Crystal  Symmetry  System  Method  Result  expt.
AlAsSiS  P3m1  on the lattice of AlPSiS  HSE06+D3(BJ)  theoretical E_g^dir 2.587 eV  -
B4 MgSe  -  uniaxially strained by +1.5% along [11-20], zero transverse strain  GLLB-SC  theoretical E_g^dir 4.905 eV  unstrained MgSe (zincblende, F-43m): band gap 4.0 eV
TlInO2  R-3m  -  M06-HF  theoretical E_g^dir 8.730 eV  -
Li2TlI3 (lithium thallium iodide)  P-4m2  2 GPa  HSE  theoretical E_g^dir 4.073 eV  -
Y2Zn2AsSbO2  P4mm  -  r²SCAN  theoretical E_g^dir 1.113 eV  -
PbTiO3 (lead titanium oxide)  C2/m  at the lattice parameters of PbHfO3  HSE  theoretical E_g^dir 3.711 eV  -
SrTaNO2  Ima2  -  LDA  theoretical E_g^dir 0.918 eV  SrTaNO2 (I4/mcm): band gap 2.1 eV
NaMg4SbBi2  P4/mmm  -  HISS  theoretical E_g^dir 1.037 eV  -
ZrTiSnSe6  P3m1  +1.5% uniaxial strain along [0001], other dimensions held  HSE06+D3  theoretical E_g^dir 0.923 eV; E_strain 0.282 meV/atom; uniaxial stress σ (positive in tension) 0.297 GPa  -
Li3TaO4  C2/m  -2% biaxial strain in the (001) plane  DD-PBE0  theoretical E_g^dir 4.597 eV  unstrained Li3TaO4 (alloy, Fm-3m): smallest direct gap 4.95 eV (diffuse reflectance)
BiCuO2 (bismuth copper oxide)  P63/mmc  -  evGW0@r2SCAN  theoretical E_g^dir 2.007 eV  -
TiSn3S6Se2  C2/m  -  HSE  theoretical E_g^dir 1.076 eV  -
TaRuP  F-43m  on the lattice of TaRuAs  HSE  theoretical E_g^dir 1.800 eV  -
Sn3PtS6Se2  P3m1  -1.2% uniaxial strain along [11-20]  HSE06+D3(BJ)  theoretical E_g^dir 2.183 eV  -
MgCdO2 (magnesium cadmium oxide)  R-3m  -  HSE  theoretical E_g^dir 3.411 eV  -
InAl2P3  Imm2  on the lattice of InAl2As3  PBE0  theoretical E_g^dir 2.876 eV  -
monoclinic Ga2O3  -  uniaxially strained by +2% along [010]  GGA-PBEsol  theoretical E_g^dir 2.149 eV  unstrained Ga2O3 (β, C2/m): smallest direct gap 4.9 eV (ARPES)
Ti2Pt2GeSi  P-4m2  +2.4% (001) biaxial strain  GGA-PBEsol  theoretical E_g^dir 0.792 eV  -
CuPt-ordered InGaP2  -  -  DD-RSH-CAM  theoretical E_g^dir 1.458 eV  band gap 1.85 eV (CuPt-ordered, 298 K, ordered alloy, smallest gap observed)
B5PAsSb3  R3m  -0.75% (10-10) biaxial strain  MS-B86bl  theoretical E_g^dir 1.312 eV  -
Ba2CaWO6 (barium calcium tungsten oxide)  C2/m  -  TPSS  theoretical E_g^dir 2.942 eV  Ba2CaWO6 (I4/m): band gap 3.6 eV (powder, diffuse reflectance)
Zn3S2Se  R3m  +4.5% biaxial strain in the (0001) plane, other dimensions held  PBEsol+U  theoretical E_g^dir 1.658 eV  -
Al3GaInN5  Imm2  on the lattice of Sc3GaInN5  GGA-PBEsol  theoretical E_g^dir 1.358 eV  -
InSbO3  R3m  1.5 GPa  DD-PBE0  theoretical E_g^dir 5.636 eV  -